Formula	Symmetry	System	Theory	Result	observed
BaLi$_2$GeO$_4$	I-42m	-	DFT-r2SCAN	a 5.393 Å; lattice parameter c 7.149 Å	-
CZTS	I-4	cobalt at the tin position (Co$_\text{Sn}$), substitution level 1/5	DFT-r2SCAN	a 5.375 Å; lattice parameter c 10.77 Å; average distance from the dopant site to its 4 nearest neighbors 2.255 Å; relative change in mean atomic volume -1.894 %	-
BiPtSe	P2$_1$3	-	DFT-r2SCAN	a 6.505 Å	a = 6.42 Å
FeCr$_3$Mo$_2$	R-3m	-	DFT-PBEsol	a 4.669 Å; lattice parameter c 11.82 Å	-
wurtz-kesterite SnZnLi$_2$S$_4$	-	gold at the zinc position (Au$_\text{Zn}$), x_Au = 25%	DFT-HSE06	a 6.439 Å; b lattice parameter 6.726 Å; lattice parameter c 10.26 Å; average distance from the dopant site to its 4 nearest neighbors 2.476 Å; relative change in mean atomic volume 0.864 %	-
Mo$_3$ZrS$_5$Te$_3$	P3m1	-	r2SCAN+D3(BJ)	a 3.347 Å; lattice parameter c 26.19 Å	-
hexagonal pentatitanium trisilicide	-	vanadium at the titanium position (8-fold site), substitution level 1/30	DFT-r2SCAN	a 7.435 Å; lattice parameter c 5.093 Å; average distance from the dopant site to its 8 nearest neighbors 2.563 Å; relative change in mean atomic volume -0.621 %	-
TiHfGe	I4/mmm	-	DFT-r2SCAN	a 3.781 Å; lattice parameter c 14.79 Å	-
β-plutonium sesquioxide	-	-	DFT-PBEsol	a 3.723 Å; lattice parameter c 5.834 Å	a = 3.841, c = 5.958 Å (β, hexagonal)
Cd$_3$AsI$_3$	Pm	tin at the arsenic position (Sn$_\text{As}$), substitution level 1/4	DFT-r2SCAN	a 7.598 Å; b lattice parameter 4.468 Å; lattice parameter c 8.026 Å; average distance from the dopant site to its 4 nearest neighbors 2.743 Å; relative change in mean atomic volume 2.170 %	-
CoTiSi	P31m	rhodium at the titanium position (Rh$_\text{Ti}$), substitution level 1/9	DFT-r2SCAN	a 5.979 Å; lattice parameter c 3.678 Å; average distance from the dopant site to its 15 nearest neighbors 2.776 Å; relative change in mean atomic volume -0.866 %	-
NiY$_8$	P-62m	-	DFT-PBEsol	a 9.001 Å; lattice parameter c 3.605 Å	-
Pt$_2$Ge	P31m	-	DFT-r2SCAN	a 6.725 Å; lattice parameter c 3.556 Å	-
Sc3Ir2Ga3	P31m	-	DFT-r2SCAN	a 7.009 Å; lattice parameter c 3.353 Å	-
Hf3MnIr2	P4/mmm	-	DFT-r2SCAN	a 3.256 Å; lattice parameter c 9.494 Å	-
AlGaS$_3$	R32	selenium at the sulfur position (Se$_\text{S}$) (site 1 of 2), substitution level 1/24	DFT-HSE06	a 6.102 Å; lattice parameter c 16.51 Å; average distance from the dopant site to its 4 nearest neighbors 2.508 Å; relative change in mean atomic volume 0.760 %	-